DFT results

B3PW91 gives Sc₂Te₃ (P2₁/m) a calculated E_g^dir of 1.466 eV.
HSE12s predicts that PbSbO₂Br (I4mm) has a calculated E_g^dir of 3.140 eV. Experimentally, PbSbO2Br (alloy, I4/mmm) has a band gap of 2.67 eV (UV/Vis diffuse reflectance).
RS-DDH gives ZnTe (P6₃mc) (at p = 4 GPa) a calculated E_g^dir of 2.469 eV. In experiments on ZnTe (F-43m) at ambient pressure, the band gap is 2.3 eV (300 K).
rVV10 gives α-GeS a calculated E_g^dir of 1.356 eV. Experiment gives GeS (Pnma) a smallest direct gap of 1.59 eV (single crystal, 295 K, photoreflectance).